DFT results

Crystal, Space group, System, Method, Remark, Result, measured
CsK2TlF4, Cm, -, DFT-LDA, -, atomic volume 20 Å³/atom, -
CBrN, "Pmmn, no. 59", -, PBEsol+D3(BJ), without LO-TO splitting, highest optical phonon frequency at Γ 2220 cm⁻¹, "highest zone-centre phonon = 2190 cm⁻¹ (polycrystal, 78 K, Raman)"
Cs2CaCd2Te4, "C2/m, no. 12", -, PET-MAD-S 1.6 (machine-learned potential), -, atomic volume 38 Å³/atom, -
Cd2SiGeP2Bi2, C2, -, HISS, -, calculated bandgap 0.5 eV, -
KRbH2F4, "I422, no. 97", -, DFT (PBEsol), -, calculated bandgap 6.9 eV, -
BaPdSnSi2, I4mm, -, r2SCAN meta-GGA, without LO-TO splitting, highest optical phonon frequency at Γ 279 cm⁻¹, -
silver indium disulfide (AgInS2), "P3m1, no. 156", in the unit cell of AgInSe2, r²SCAN+SOC, -, calculated bandgap 0.0 eV, "unstrained AgInS2 (chalcopyrite, I-42d): band gap = 1.87 eV (direct)"
Ga2SeTe2, "Imm2, no. 44", -, mBJ, -, mh* (harmonic average over directions) 0.883 m₀, -
zinc-blende gallium(III) antimonide, "F-43m, no. 216", at a pressure of 1 GPa, PET-OMAD-S (machine-learned potential), -, aggregate compressional wave velocity VP 3.924 km/s; polycrystalline shear wave velocity 2.144 km/s; θD^el 234.6 K, "GaSb (F-43m) at ambient pressure: longitudinal speed of sound = 4.26 km/s (298 K), transverse speed of sound = 2.52 km/s, Debye temperature = 265 K (bulk value)"
BeZn5SSe5, "Pm, no. 6", -, r2SCAN meta-GGA, -, Be-site bond length averaged over the 4 nearest neighbours 2.276 Å, -
B5P3Sb2, "R3m, no. 160", under biaxial strain of +2% in the (0001) plane, DFT (PBEsol), without LO-TO splitting, highest optical phonon frequency at Γ 778 cm⁻¹, -
ScAgS2, "P-3m1, no. 164", -, DFT-LDA, -, K0 96 GPa, -
HfZr2S2Se4, "P3m1, no. 156", at a pressure of 1.5 GPa, HISS, -, calculated bandgap 1.2 eV, -
KSrAs, "F-43m, no. 216", -, DFT-LDA, -, atomic volume 34 Å³/atom, -
MgZrRuRh, P4mm, -, TM, -, atomic volume 16 Å³/atom, -
B3N2P, "P3m1, no. 156", -, DFT (PBEsol), -, E_form -0.6 eV per atom, -